Calculated properties

Crystal & Space group & Theory & Finite-temperature volume V at 300 K (MLIP, vibrations included) [A^3/atom] & experiment \\
\hline
HfW4C5 & R-3m & a learned potential, at 300 K with vibrations, on a structure that the potential relaxed and DFT didn't & 10.66 & - \\
L12 ZrIr3 & Pm-3m & a learned potential, at 300 K with vibrations, on a structure that the potential relaxed and DFT didn't & 15.32 & volume 15.29 Å³/atom (diffraction) \\